formula & symmetry & system & measured & functional & remark & result \\
\hline
HfRhCuAl & F4̄3m, #216 & Zr at the Hf position (Zr_Hf), 1 out of 8 & - & r²SCAN & - & substitution energy 0.08 eV \\
CoAuCu₄Sn₆ & P3̄m1, #164 & - & - & PBEsol & - & lattice constant a 4.087 Å; lattice constant c 15.38 Å; density 9.121 g/cm³; mean distance to the nearest neighbour 2.583 Å; shortest distance between two atoms 2.467 Å \\
TaMoS₃Se & P3m1, #156 & Sb at the Se position (Sb_Se) (next to 3 Ta), 1 out of 6 & - & SevenNet-l3i5 (machine-learned potential) & doubtful: it includes the strain energy of another functional's geometry & substitution energy 1.05 eV \\
Rb2SnI6 & P21/c & - & Rb2SnI6 (Fm-3m): volume = 43.36 Å³/atom (diffraction) & r²SCAN & - & volume 44.4 Å³/atom \\